Compound; Space group; Case; Functional; Result; lab value
WO3; P4/nmm; -; DFT-PBE; cell volume per atom 14 Å³ per atom; volume = 13.83 Å³/atom (diffraction)
CuBiO2; Pnma; -; MACE-MPA-0 (machine-learned potential); E_f -0.8 eV atom⁻¹; -
HfLaNaO6Sn; No. 82; uniaxial strain ε = +0.8% along [110]; DFT-PBEsol; electron effective mass 0.59 m0; -
Hf2Se3Te3Ti; -; 2D form; DFT-r2SCAN; WF 5.0 eV; -